Simulation summary

Task: estimate the GGA-PBEsol result for MnTe (F-43m) (+0.75% biaxial strain in the (111) plane).
Answer: unit-cell parameter a 6.258 angstrom, theoretical density 4.947 g/cm³, average nearest-neighbor distance 2.707 angstrom, d_min(Te–first shell) 2.707 angstrom, maximum first-shell Te–neighbour separation r_max 2.711 angstrom and out-of-plane strain normal to (111) -0.728 %
When unstrained MnTe (hexagonal, P63/mmc) is measured, the density is 6 g/cm³ (298 K). When unstrained MnTe (α, zinc blende, F-43m) is measured, a = 6.338 Å (298 K).

Q: What does GGA-PBEsol give for In2Si2O7 (C2/m) (-1% uniaxial strain along [001])?
A: The unit-cell parameter a is 6.651 angstrom, the length of lattice vector b is 8.696 angstrom, the c lattice constant is 4.684 angstrom, the theoretical density is 4.997 g/cm³, the average nearest-neighbor distance is 1.723 angstrom and the d_min(Si–first shell) is 1.619 angstrom.
When In2Si2O7 (C2/m) is measured, a = 6.626, b = 8.604, c = 4.707 Å (single crystal, 300 K, single-crystal X-ray diffraction, on the paper's own axes). When unstrained In2Si2O7 (C2/m) is measured, the density is 5112 kg/m³.

Task: estimate the r²SCAN result for RuCu₃Al₄ (Cmmm).
Answer: unit-cell parameter a 5.815 angstrom, length of lattice vector b 11.83 angstrom, c lattice constant 3.019 angstrom, theoretical density 6.392 g/cm³ and average nearest-neighbor distance 2.558 angstrom

Task: estimate the GGA-PBEsol result for BaSr₂FeO₅ (Immm) (non-spin-polarized).
Answer: unit-cell parameter a 3.652 angstrom, length of lattice vector b 5.896 angstrom, c lattice constant 11.63 angstrom, theoretical density 5.945 g/cm³ and average nearest-neighbor distance 2.143 angstrom

Q: What does HSE06 give for LiAlSiGeO6 (P2) (+1% biaxial strain in the (010) plane)?
A: The unit-cell parameter a is 5.360 angstrom, the length of lattice vector b is 5.532 angstrom, the c lattice constant is 5.398 angstrom, the theoretical density is 2.753 g/cm³, the average nearest-neighbor distance is 1.699 angstrom and the d_min(Li–first shell) is 1.978 angstrom.

Task: estimate the GGA-PBEsol result for BaCaPt (P4/nmm).
Answer: unit-cell parameter a 4.745 angstrom, c lattice constant 7.971 angstrom, theoretical density 6.893 g/cm³ and average nearest-neighbor distance 3.068 angstrom

Q: What does r²SCAN give for Mo₈Cr (I4/mmm) (biaxial ε∥ = -1%, (001) plane)?
A: The unit-cell parameter a is 9.263 angstrom, the c lattice constant is 3.144 angstrom, the theoretical density is 10.09 g/cm³, the average nearest-neighbor distance is 2.667 angstrom, the d_min(Mo–first shell) is 2.657 angstrom and the maximum first-shell Mo–neighbour separation r_max is 3.144 angstrom.

Task: estimate the HSE06 result for Al₆NP₄As (P3m1) (pressure: 4 GPa).
Answer: unit-cell parameter a 3.720 angstrom, c lattice constant 18.35 angstrom, theoretical density 2.830 g/cm³, average nearest-neighbor distance 2.229 angstrom, d_min(Al–first shell) 1.868 angstrom and maximum first-shell Al–neighbour separation r_max 2.391 angstrom

Q: What does r²SCAN give for Cd₂Hg₄S₃Se₃ (P3m1) (biaxial ε∥ = +3.6%, (0001) plane)?
A: The unit-cell parameter a is 4.432 angstrom, the c lattice constant is 20.27 angstrom, the theoretical density is 6.550 g/cm³, the average nearest-neighbor distance is 2.619 angstrom, the d_min(Hg–first shell) is 2.592 angstrom and the maximum first-shell Hg–neighbour separation r_max is 2.699 angstrom.

Task: estimate the r²SCAN result for Mg₂Y₃ (P4/mmm) (pressure: 6 GPa).
Answer: unit-cell parameter a 3.632 angstrom, c lattice constant 19.48 angstrom, theoretical density 4.077 g/cm³, average nearest-neighbor distance 3.197 angstrom, d_min(Mg–first shell) 3.166 angstrom and maximum first-shell Mg–neighbour separation r_max 3.173 angstrom

Task: estimate the HSE06+D3 result for SnPt₄S₃Se₇ (P3m1).
Answer: unit-cell parameter a 3.674 angstrom, c lattice constant 27.03 angstrom, theoretical density 8.133 g/cm³, average nearest-neighbor distance 2.492 angstrom, d_min(Sn–first shell) 2.658 angstrom and maximum first-shell Sn–neighbour separation r_max 2.668 angstrom

Q: What does GGA-PBEsol give for La₂NiCuGe₂ (P6̄m2) (biaxial ε∥ = -1%, (0001) plane)?
A: The unit-cell parameter a is 4.119 angstrom, the c lattice constant is 8.470 angstrom, the theoretical density is 7.275 g/cm³, the average nearest-neighbor distance is 2.631 angstrom, the d_min(Ge–first shell) is 2.378 angstrom and the maximum first-shell Ge–neighbour separation r_max is 2.378 angstrom.

Q: What does r²SCAN give for ordered Ru₂Si₁.₅Ge₁.₅ (C222)?
A: The unit-cell parameter a is 7.988 angstrom, the length of lattice vector b is 8.020 angstrom, the c lattice constant is 9.072 angstrom, the theoretical density is 8.074 g/cm³ and the average nearest-neighbor distance is 2.372 angstrom.

Q: What does HSE06+D3 give for CS2 (P42/mnm) (at 0.5 GPa)?
A: The unit-cell parameter a is 5.218 angstrom, the c lattice constant is 6.086 angstrom, the theoretical density is 1.526 g/cm³, the average nearest-neighbor distance is 1.540 angstrom, the d_min(C–first shell) is 1.540 angstrom and the maximum first-shell C–neighbour separation r_max is 1.540 angstrom.
Measurements on CS2 (Cmce) at ambient pressure find a density of 1.554 g/cm³.

Task: estimate the r2SCAN+D3(BJ) result for Ga2O3 (Pnma) (+1.5% uniaxial strain along [100]).
Answer: unit-cell parameter a 5.647 angstrom, length of lattice vector b 2.907 angstrom, c lattice constant 13.86 angstrom, theoretical density 5.471 g/cm³, average nearest-neighbor distance 1.873 angstrom and d_min(Ga–first shell) 1.849 angstrom
Experiment gives unstrained Ga2O3 (alpha, R-3c) a density of 6.44 g/cm³.

Task: estimate the GGA-PBEsol result for Nb₃CrAl₂C₂ (P3m1).
Answer: unit-cell parameter a 3.039 angstrom, c lattice constant 13.48 angstrom, theoretical density 6.297 g/cm³ and average nearest-neighbor distance 2.265 angstrom

Task: estimate the r²SCAN result for Fe₂Pt₃Ni₇ (C2/m).
Answer: unit-cell parameter a 8.939 angstrom, length of lattice vector b 5.156 angstrom, c lattice constant 6.316 angstrom, theoretical density 12.64 g/cm³, average nearest-neighbor distance 2.565 angstrom and ∠(a, c) of the conventional cell 90.16 degrees

Task: estimate the GGA-PBEsol result for CrPt₉Cu₂ (P4/mmm).
Answer: unit-cell parameter a 3.846 angstrom, c lattice constant 11.54 angstrom, theoretical density 18.83 g/cm³ and average nearest-neighbor distance 2.710 angstrom

Task: estimate the GGA-PBEsol result for RuRhCo₆ (Pmm2).
Answer: unit-cell parameter a 2.550 angstrom, length of lattice vector b 7.989 angstrom, c lattice constant 4.415 angstrom, theoretical density 10.29 g/cm³, average nearest-neighbor distance 2.447 angstrom and d_min(Rh–first shell) 2.534 angstrom

Task: estimate the GGA-PBEsol result for RuIrCo (P3m1) (pressure: 4 GPa).
Answer: unit-cell parameter a 2.655 angstrom, c lattice constant 12.37 angstrom, theoretical density 15.49 g/cm³, average nearest-neighbor distance 2.544 angstrom, d_min(Ru–first shell) 2.511 angstrom and maximum first-shell Ru–neighbour separation r_max 2.661 angstrom

Task: estimate the r2SCAN+D3(BJ) result for GeSeTe (Immm) (at 4.5 GPa).
Answer: unit-cell parameter a 3.643 angstrom, length of lattice vector b 7.380 angstrom, c lattice constant 11.97 angstrom, theoretical density 5.764 g/cm³, average nearest-neighbor distance 2.445 angstrom and d_min(Te–first shell) 2.569 angstrom
In experiments on GeSeTe (β) at ambient pressure, the density is 5.2 g/cm³ (after shock compression).

Q: What does r²SCAN give for Cu₂ZnSiTe₂Se₂ (Fmm2) (pressure: 8 GPa)?
A: The unit-cell parameter a is 7.967 angstrom, the length of lattice vector b is 7.811 angstrom, the c lattice constant is 11.08 angstrom, the theoretical density is 6.106 g/cm³, the average nearest-neighbor distance is 2.358 angstrom and the average nearest-neighbor distance at the 4-coordinate Te site is 2.484 angstrom.

Q: What does HSE06 give for ordered PbZnS₁.₅Te₀.₅ (Amm2) (pressure: 2 GPa)?
A: The unit-cell parameter a is 4.067 angstrom, the length of lattice vector b is 9.035 angstrom, the c lattice constant is 11.69 angstrom, the theoretical density is 5.944 g/cm³, the average nearest-neighbor distance is 2.522 angstrom and the d_min(Pb–first shell) is 2.776 angstrom.

Q: What does HSE06+D3 give for 1T-hafnium diselenide (+3% uniaxial strain parallel to [0001])?
A: The unit-cell parameter a is 3.733 angstrom, the c lattice constant is 6.522 angstrom, the theoretical density is 7.096 g/cm³, the average nearest-neighbor distance is 2.661 angstrom, the d_min(Se–first shell) is 2.661 angstrom and the maximum first-shell Se–neighbour separation r_max is 2.661 angstrom.
Experimentally, unstrained HfSe2 (P-3m1) has a density of 7.46 g/cm³. Experimentally, unstrained HfSe2 (octahedral coordination, P-3m1) has a = 3.748, c = 6.159 Å.